First-principles data

PW91 predicts that WNbIrPt (Pmm2) (remark: doubtful: it includes the strain energy of another functional's geometry) has an E_form of -0.40 eV/atom.
GGA-PBE gives MnAg3 (Pmm2) an E_form of 0.17 eV/atom.
GGA-PBE predicts that CaTiO2Te (P3m1) has an E_form of -2.26 eV/atom.
GGA-PBE gives ScMnP (I4_1md) an E_form of -0.72 eV/atom.
SevenNet-l3i5+D3(BJ) (machine-learned potential) gives Sc5Al3N8 (R-3m) an E_form of -1.78 eV/atom.
DFT-LDA gives W5HfSi9 (Fmm2) (remark: doubtful: it includes the strain energy of another functional's geometry) an E_form of -0.29 eV/atom.
SevenNet-0 (machine-learned potential) gives tantalum monophosphide (P-62m) (remark: doubtful: it relaxed to a cell whose proportions differ from the given one's by over 8%) an E_form of -0.30 eV/atom.
GGA-PBE gives NaAuClBr (R3m) an E_form of -0.84 eV/atom.
PET-OMAD-S (machine-learned potential) predicts that Cs2GeBrI5 (I4mm) has an E_form of -1.01 eV/atom.
GGA-PBE predicts that WGe2SiO8 (C2/m) (remark: doubtful: it includes the strain energy of another functional's geometry) has an E_form of -1.79 eV/atom.
r²SCAN+rVV10 predicts that B6P3AsSb2 (Pm) (remark: doubtful: it includes the strain energy of another functional's geometry) has an E_form of -0.05 eV/atom.
GGA-PBE predicts that Ca2SbCl (P3m1) has an E_form of -1.47 eV/atom.
Experiment gives BiF3 (Pnma) a formation enthalpy of -899.6 kJ/mol (solution calorimetry). GGA-PBE gives BiF3 (Pnma) an E_form of -2.44 eV/atom.
WC predicts that TiSnSe (P3m1) (remark: doubtful: it includes the strain energy of another functional's geometry) has an E_form of -0.60 eV/atom.
GGA-PBE predicts that Bi2Ga2Al2S9 (Pbam) (remark: doubtful: it includes the strain energy of another functional's geometry) has an E_form of -0.59 eV/atom.
SevenNet-l3i5 (machine-learned potential) gives Cu2AuSn (Fm-3m) an E_form of 0.00 eV/atom.
GGA-PBEsol predicts that Ta2HfSi6 (C222) has an E_form of -0.60 eV/atom.
SevenNet-0 (machine-learned potential) gives Pb2ZrRuO6 (Fm-3m) an E_form of -1.68 eV/atom.
r²SCAN gives Ge3C2Si (P63/mmc) an E_form of 1.00 eV/atom.
revPBE gives TiGe (P4/nmm) an E_form of -0.39 eV/atom.
revPBE predicts that ordered Ga0.5Al0.5As (F-43m) (remark: doubtful: it includes the strain energy of another functional's geometry) has an E_form of -0.42 eV/atom.
PET-OMat-S (machine-learned potential) gives AlAg3 (Pm-3m) an E_form of -0.06 eV/atom.
vdW-DF-cx gives HfNb3Si8 (C222) (remark: doubtful: it includes the strain energy of another functional's geometry) an E_form of -0.57 eV/atom.
DFT-LDA predicts that VNbCP (R3m) has an E_form of -0.68 eV/atom.